Computed values

Crystal, Space group, System, Functional, Calculated band gap [eV], measured
ZnSe, -, -, HSE06@PBE, 2.53, "band gap = 2.7 eV (zincblende, 298 K)"
PdNiIn3(11-20) surface, P3m1, d_slab = 4.4 Å, r²SCAN, 0.00, -
tetragonal PbO, -, "2D slab, N = 2 layers", PBE0@PBE, 3.58, "bulk PbO (tetragonal alpha-PbO, P4/nmm): band gap = 1.9 eV (optical measurement)"
Ni3PdGeSi3, Pm, -, LDA, 0.00, -
rock-salt YN, Fm-3m, -, B3LYP, 1.63, band gap = 1.5 eV
Na2SO4-V(001) surface, -, d_slab = 9.3 Å, HSE06@PBE, 6.56, -
NaO3Cl, P21/m, "(001) surface, 18.7 Å film", HSE06@PBE, 6.78, -
CaBaS2, R-3m, "(11-20) surface, 4.2 Å film", PBEsol, 2.78, -
GeSiO4, Pmn21, -, HSE06@PBE, 4.85, -
HfO2, P-3m1, -, r²SCAN, 5.03, HfO2 (phase not stated): band gap = 6.0 eV
Ti4PdPt3Sn3Si, R3m, -, PBE0, 1.80, -
γ''-NbNi3, I4/mmm, -, PBEsol, 0.00, -